First-principles data

Ni$_{3}$Ge$_{2}$ (Pnma) / r2SCAN / atomic volume: 12.5 Å3/atom
Zr$_{3}$Co$_{2}$In$_{3}$ (P$\bar{6}$2m) / r2SCAN / elastic tensor component C$_{11}$: 197 GPa / elastic tensor component C$_{12}$: 74.6 GPa / elastic tensor component C$_{13}$: 78.0 GPa / elastic tensor component C$_{33}$: 172 GPa / elastic tensor component C$_{44}$: 76.0 GPa
Ag$_{3}$ZrTe$_{4}$ (P$\bar{4}$3m) / r2SCAN+rVV10 / Te 5p PDOS per atom integrated over occupied states: 4.5 / occupied Te 5p band center relative to the Fermi level: -2.04 eV
Cs$_{2}$Ag$_{2}$ZrSe$_{4}$ (C222) / r2SCAN+rVV10 / magnitude of the Zr quadrupole coupling constant: 0.578 MHz / highest Zr NQR frequency: 0.160 MHz / principal EFG component V$_{zz}$ at the Se site: 11.2 ×10²¹ V/m² / asymmetry parameter of the electric field gradient at Se: 0.72
Mn$_{2}$NiRh$_{5}$ (Pbam) / r2SCAN / Bader partial charge averaged over Mn sites: 0.89 e / Bader partial charge averaged over Ni sites: 0.01 e / Bader partial charge averaged over Rh sites: -0.36 e
BaAg$_{2}$GeSeS$_{3}$ (Cm) / r2SCAN+SOC / spin splitting of the valence band: 0.00 meV / spin-splitting parameter α of the valence band: 0.09 eV Å / spin splitting Δ$_{CB}$: 0.00 meV / conduction-band spin-splitting coefficient α: 0.07 eV Å
Hf$_{4}$S (P2/c) / r2SCAN / reflectance at 450 nm: 49 % / reflectance at 550 nm: 54 % / reflectance at 633 nm: 54 % / reflectance at 650 nm: 54 %
Mn$_{6}$NiPt (P4/mmm) / r2SCAN / atomic volume: 13.8 Å3/atom
La$_{3}$NiAl$_{3}$Ge$_{2}$ (P$\bar{6}$2m) / r2SCAN / elastic tensor component C$_{11}$: 91.6 GPa / elastic tensor component C$_{12}$: 58.8 GPa / elastic tensor component C$_{13}$: 58.1 GPa / elastic tensor component C$_{33}$: 147 GPa / elastic tensor component C$_{44}$: 72.9 GPa
TaRhAl$_{2}$ (P4/mmm) / r2SCAN / L*: 80 / CIELAB a*: -1 / b* value: 4 / CIELAB chroma C*: 4
URh₆In (P4/mmm, no. 123) / r2SCAN / In 5s PDOS per atom integrated over occupied states: 1.1 / occupied In 5s band center relative to the Fermi level: -6.45 eV / In 5p PDOS per atom integrated over occupied states: 2.0 / occupied In 5p band center relative to the Fermi level: -3.89 eV
CrFe$_{3}$Ir$_{12}$ (P4/mmm) / r2SCAN / Fermi-level DOS including spin-orbit effects: 0.83 per eV per atom / cohesive energy per atom with spin-orbit coupling (SOC): 6.00 eV per atom
Y$_{3}$Ni$_{7}$Ge$_{4}$ (C2/m) / r2SCAN / unscreened plasma energy of the conduction electrons: 2.91 eV / unscreened plasma energy (minimum over polarisation directions): 2.33 eV / energy of the lowest-lying plasmon: 16.29 eV / Q$_{LSP}$ (−ε′/ε″) at 633 nm: 0.11 / opaque-surface solar absorptance α$_{sol}$: 42 % / fraction of daylight transmitted by a 10-nm-thick film: 28 %
BaSn$_{2}$Sb$_{2}$ (R$\bar{3}$m) / r2SCAN+rVV10 / principal EFG component V$_{zz}$ at the Sb site: -8.08 ×10²¹ V/m² / asymmetry parameter of the electric field gradient at Sb: 0.00 / magnitude of the Sb quadrupole coupling constant: 106 MHz / highest Sb NQR frequency: 31.8 MHz
La2NiIrB2N2 (P-4m2) / r2SCAN / interband contribution to ε$_{2}$ at 3 eV: 9.5 / interband contribution to ε$_{2}$ at 5 eV: 6.3
C21H19P (P1) / r2SCAN+SOC / spin splitting of the valence band: 0.00 meV / spin splitting Δ$_{CB}$: 0.00 meV
SrCrU$_{2}$N$_{5}$ (Immm) / r2SCAN / E$_{form}$: -1.40 eV per atom
Ba$_{2}$MgUS$_{6}$ (P2$_{1}$/c) / r2SCAN+SOC / electronic band gap at the r2SCAN+SOC level: 0.87 eV
PdZrTe$_{3}$ (P2$_{1}$/m) / r2SCAN+rVV10 / magnitude of the Zr quadrupole coupling constant: 5.74 MHz / highest Zr NQR frequency: 1.63 MHz
NdNiO2 (P4/mmm) / r2SCAN+U / unscreened plasma energy of the conduction electrons: 1.99 eV / unscreened plasma energy (minimum over polarisation directions): 1.27 eV / energy of the lowest-lying plasmon: 12.32 eV / opaque-surface solar absorptance α$_{sol}$: 77 % / fraction of daylight transmitted by a 10-nm-thick film: 76 % / hyperbolic bandwidth: 0.00 eV
Zn$_{3}$Ga$_{2}$Sn (C2/m) / r2SCAN / density of states at the Fermi level: 0.37 per eV per atom
LaScTeO$_{6}$ (P$\bar{3}$1c) / HSE06 / calculated lowest direct bandgap: 5.44 eV / calculated E$_{gap}$ with SO coupling: 5.32 eV / calculated minimum direct band gap with spin-orbit coupling: 5.45 eV
RaSeO$_{3}$ (P2$_{1}$/m) / r2SCAN / average electron effective mass: 1.70 m_e
Ni2In-type CaF$_{2}$ (P6$_{3}$/mmc) / r2SCAN / atomic volume: 12.0 Å3/atom [measured: CaF2 (Fm-3m): volume = 13.59 Å³/atom (diffraction)]